Compound	Symmetry	System	Functional	Remark	Result	experimental value
zinc-blende GaAs	-	(110) facet, thickness t = 12.1 Å	PBEsol	-	surface energy 0.7 J/m2	surface energy = 0.76 J/m² (single crystal, (110) face, double cantilever beam)
Ga<sub>3</sub>PAsSb	#156	(11-20) facet, thickness t = 8.2 Å	HSE06	-	ionization energy 5.3 eV	-
AuAg	#166	(10-10) facet, thickness t = 5.9 Å	WC	-	N(E) within ~0.2 eV of E<sub>F</sub> 0.382 states/eV per atom	-
TaNbC<sub>2</sub>	#187	-	PBE	-	min. optical phonon freq. at Γ (imag. as negative) 109.6 1/cm	-
Na<sub>2</sub>ClBr	#166	V<sub>Cl</sub><sup>0</sup> defect, 28-atom simulation cell	PBEsol	-	net μ<sub>spin</sub> per cell 1 μ_B; maximum spin magnetic moment on a single atom 0.012 μ_B	-
Y<sub>2</sub>SSe<sub>2</sub>	#187	(11-20) facet, thickness t = 6.6 Å	MACE-MPA-0 (machine-learned potential)	-	surface energy 0.7 J/m2	-
alpha-LiGaO2	R-3m	(11-20) surface, 7.3 Å film	HSE06@PBE	-	calculated band gap E<sub>g</sub> 4.1 eV	bulk LiGaO2 (Pna21): band gap = 5.6 eV (powder, optical band gap)
CoNiSi2	P21	-	PBE	doubtful: it includes the strain energy of another functional's geometry	enthalpy of formation -0.5 eV per atom	-
Y<sub>3</sub>AlN<sub>4</sub>	#166	C<sub>N</sub> defect (next to 6 Y), site fraction 1/16	PBE	doubtful: the moment doesn't fit the electron count, so bands are partly filled on this k-mesh	net μ<sub>spin</sub> per cell 0.717 μ_B; maximum spin magnetic moment on a single atom 0.294 μ_B	-
GeSb<sub>2</sub>Se<sub>4</sub>	#160	sheet, 1-layer-thick film	HSEsol	doubtful	ionization energy 5.1 eV	-
Sn<sub>2</sub>Si<sub>3</sub>C<sub>4</sub>Ge	#8	N<sub>C</sub> defect (next to 4 Sn), site fraction 1/12	r2SCAN	-	N(E) within ~0.4 eV of E<sub>F</sub> 0.146 states/eV per atom	-
Na<sub>2</sub>LiN<sub>3</sub>O<sub>6</sub>	#44	(010) facet, thickness t = 10.3 Å	SevenNet-l3i5 (machine-learned potential)	-	surface energy 0.2 J/m2	-
half-Heusler YNiBi	F-43m	-	HSE06	-	calculated E<sub>g</sub> (direct) 1.440 eV	-
TaNbN<sub>2</sub>	#187	(11-20) facet, thickness t = 7.4 Å	r2SCAN+SOC	doubtful: it includes the strain energy of another functional's geometry	surface energy 2.8 J/m2	-
BaFe<sub>2</sub>Al<sub>9</sub>	#191	V<sub>Al</sub><sup>0</sup> defect (10-fold site), 24-atom simulation cell	MS2	-	N(E) within ~0.4 eV of E<sub>F</sub> 0.488 states/eV per atom	-
WSiC2	P3m1	Ga substituting for Si (site 2 of 2), 1 in 8	PET-MAD-S 1.6 (machine-learned potential)	-	substitutional energy 1.5 eV	-